First-principles data

formula & symmetry & experiment & theory & result \\
\hline
NaBaMn2O6 & P63/mmc & - & r2SCAN+U & ρ$_{calc}$ 5.04 g/cm³ \\
GdPb3 & Pm-3m & volume 28.13 Å³/atom (diffraction) & PBE & atomic volume 29.6 Å³ per atom \\
Cu3VO4 & I-42m & optical gap 1.17 eV (roughly, at an unstated temperature, by diffuse reflectance, on a powder) & HSE06 & calculated band gap 1.82 eV \\
BaHfF6 & Cmme & - & PBE & formation enthalpy -3.85 eV atom⁻¹ \\
VRbSe$_{2}$ & Fddd & - & r2SCAN+rVV10 & bulk modulus K 19 GPa \\
Mn$_{2}$BaO$_{8}$ & Fddd & - & r2SCAN+U & formation enthalpy -1.47 eV atom⁻¹ \\
FeZn$_{3}$Se$_{3}$S & Pmm2 & - & r2SCAN & atomic volume 21.9 Å³ per atom \\
Ca3Y4Te5Cl8 & C2/m & - & r2SCAN & ρ$_{calc}$ 3.45 g/cm³; decomposition energy (negative if stable) 53 meV atom⁻¹; E$_{coh}$ 4.46 eV atom⁻¹ \\
mercury(II) oxide (HgO) & I4$_{1}$md & HgO (Pnma): density 11.14 g/cm³ (298 K), cohesive energy 400 kJ/mol, or 2.07 eV per atom (heats of formation) & r2SCAN+rVV10 & ρ$_{calc}$ 12.85 g/cm³; decomposition energy (negative if stable) 244 meV atom⁻¹; E$_{coh}$ 2.00 eV atom⁻¹; DOS at the Fermi level 0.26 per eV per atom \\
manganese monoxide (MnO) & Cmc2$_{1}$ & MnO (Fm-3m): formation enthalpy -385.2 kJ/mol (powder, tabulated thermochemical value) & HSE06 & formation enthalpy -1.92 eV atom⁻¹ \\
perovskite sodium iron trifluoride & - & - & r2SCAN & magnetic moment 0.00 μB/atom \\
TcVF$_{6}$ & R$\bar{3}$ & - & HSE06 & maximum magnetic moment on an individual atom 2.20 μ_B; magnetic polarization J 0.00 T \\